Calculated properties

Experimentally, LuPd2Sn (Fm-3m) has an electron–phonon coupling constant of 0.58 (polycrystal, by McMillan's formula, inverted McMillan formula from Tc and the Debye temperature). With DFT-PBEsol, we obtain for Heusler LuPd$_{2}$Sn a lowest optical phonon frequency at Γ (imaginary shown as negative) of 77.99 cm^-1, a dimensionless electron–phonon coupling λ$_{el}$-ph of 0.767 and an electronic MFP λ$_{e}$ (T = 300 K) of 4.034 nm.

With DFT-r2SCAN, we obtain for LaAlTe2 [Pm] (-2.4% uniaxial strain along [001]) a lowest optical phonon frequency at Γ (imaginary shown as negative) of 76.65 cm^-1.

Calculations on PdAg$_{2}$F$_{6}$ (palladium silver fluoride) [P$\bar{3}$1m, No. 162] with DFT-PBEsol (remark: without LO-TO splitting) yield a highest phonon wavenumber at q = 0 (without LO–TO splitting) of 518 cm^-1.

Calculations on tetragonal Au$_2$Ni$_4$MnMgN$_2$ [I4/mmm] with DFT-HSE06 (remark: not the ground state) yield a net spin moment of 0.56 μ_B/atom.

Calculations on HfTi2Pt4As4 [I-42m] with DFT-HSE06 yield a computed lowest direct bandgap of 1.328 eV.

With DFT-PBEsol, we obtain for orthorhombic Nb3WCN2 [Imm2, No. 44] a volume per atom of 11.6 A^3/atom.

Calculations on intermetallic Ti$_{4}$CuGa [I422, No. 97] with PET-OMat-S (machine-learned potential) (remark: without LO-TO splitting) yield a highest phonon wavenumber at q = 0 (without LO–TO splitting) of 330 cm^-1.

Calculations on Cd$_{6}$Se$_{4}$TeS [Cm, No. 8] with DFT-r2SCAN yield a computed E$_{g}$ of 0.80 eV.

Calculations on RbKBr$_{2}$F$_{2}$ [Cmcm, No. 63] with SevenNet-0 (machine-learned potential) yield a formation energy from the elements of -1.87 eV atom⁻¹.

With DFT-HSE06, we obtain for Sr$_{3}$CaBr$_{8}$ (strontium calcium bromide) [I4/mmm, No. 139] a volume per atom of 33.1 A^3/atom.

Calculations on InAlAsSb [Pmm2, No. 25] (external pressure of 2 GPa) with AM05 yield a computed lowest direct bandgap of 0.339 eV.

Calculations on Ta$_{3}$As (tantalum arsenide) [Pm$\bar{3}$n, No. 223] (lattice parameters set to V$_{3}$As values) with BEEF-vdW (remark: doubtful) yield a mean density of states in a window of roughly ±0.2 eV centred on E$_{F}$ of 0.351 states/eV per atom.

Calculations on YScS$_{2}$ (yttrium scandium sulfide) [P4/mmm, No. 123] with DFT-HSE06 yield a computed E$_{g}$ of 0.00 eV.

Calculations on intermetallic NiAgCu$_{3}$ [Imm2, No. 44] (biaxial ε$_{∥}$ = -1.5%, (001) plane) with DFT-PBEsol yield a volume per atom of 12.1 A^3/atom.

As measured, MgTiO3 (geikielite (hexagonal), R-3) has a refractive index of 2.19 (mean index). Calculations on MgTiO$_{3}$ (magnesium titanium oxide) [Cmcm, No. 63] with DFT-r2SCAN yield a lowest optical phonon frequency at Γ (imaginary shown as negative) of -87.79 cm^-1, an orientationally averaged electronic relative permittivity ε$_{r}$,∞ of 5.184 and a mean long-wavelength refractive index of 2.277.

In the lab, CoFe (Pm-3m) shows a volume of 11.66 Å³/atom (diffraction). With HISS, we obtain for B2 CoFe [Pm-3m] a volume per atom of 11.8 A^3/atom.

With TPSS, we obtain for Mg2STe [I-42d] (at 3 GPa) a computed lowest direct bandgap of 2.855 eV.

Calculations on intermetallic IrCd$_{2}$ [Fm$\bar{3}$m, No. 225] with MACE-MPA-0 (machine-learned potential) yield a formation energy from the elements of 0.29 eV atom⁻¹.

With MACE-MPA-0 (machine-learned potential), we obtain for CdGa$_{4}$Bi$_{4}$O (cadmium gallium bismuth oxide) [R3m, No. 160] a formation energy from the elements of -0.16 eV atom⁻¹.

Calculations on BaCaPtO$_{3}$ (barium calcium platinum oxide) [C2/m, No. 12] with DFT-r2SCAN yield a hole effective mass (harmonic mean over directions) of 1.669 mₑ.

Calculations on SiC$_{2}$O$_{4}$ [C2/c, No. 15] with r2SCAN+rVV10 (remark: doubtful) yield an average electron effective mass of 3.28 mₑ.

With PET-MAD-S 1.6 (machine-learned potential), we obtain for Ta2MoZn [P4/mmm] a volume per atom of 16.3 A^3/atom.

With PBEsol+D3(BJ)-ATM, we obtain for BeCdO2 [I-42d] (at 12 GPa) a volume per atom of 9.4 A^3/atom.

With DFT-HSE06, we obtain for Ti5Ni3 [P4/mmm] (remark: without LO-TO splitting) a highest phonon wavenumber at q = 0 (without LO–TO splitting) of 316 cm^-1.

Calculations on intermetallic PdCuSn$_{2}$ [Fm$\bar{3}$m, No. 225] with DFT (LDA) yield a formation energy from the elements of -0.08 eV atom⁻¹.

Calculations on CdHgZn$_{2}$Te$_{4}$ (cadmium mercury zinc telluride) [Cm, No. 8] with TASK yield a hole effective mass (harmonic mean over directions) of 0.281 mₑ.

Calculations on SnGe (tin germanide) [Pmna, No. 53] (under uniaxial strain of +2% in the [010] direction, other dimensions fixed) with GFN1-xTB (tight binding) (remark: without LO-TO splitting) yield a highest phonon wavenumber at q = 0 (without LO–TO splitting) of 217 cm^-1.

In the lab, unstrained Cr3Si (Pm-3n) shows a volume of 11.81 Å³/atom (diffraction). With DFT-PBEsol, we obtain for Cr3Si [Pm-3n] (-3.6% biaxial strain in the (110) plane) a volume per atom of 10.6 A^3/atom.

Calculations on CdHg$_{4}$S$_{3}$Te$_{2}$ [R3m, No. 160] with DFT-PBEsol yield a lowest optical phonon frequency at Γ (imaginary shown as negative) of 16.57 cm^-1.

With MS-PBEl, we obtain for Zr2PtAu [P4/mmm] (remark: doubtful: it relaxed to a cell whose proportions differ from the given one's by over 8%) a volume per atom of 18.8 A^3/atom.

With PET-OMAD-S (machine-learned potential), we obtain for IrAgZn$_{4}$Si$_{2}$ (iridium silver zinc silicide) [P$\bar{6}$m2, No. 187] a shear modulus (VRH average) of 27.52 GPa, an E$_{VRH}$ of 76.85 GPa, a C$_{11}$ of 199.4 GPa, a C$_{12}$ of 163.1 GPa, a C$_{13}$ of 52.54 GPa and a C$_{33}$ of 197.6 GPa.

With PET-OMAD-S (machine-learned potential), we obtain for GaAlPSb [Pmc2$_{1}$, No. 26] (remark: without LO-TO splitting) a highest phonon wavenumber at q = 0 (without LO–TO splitting) of 420 cm^-1.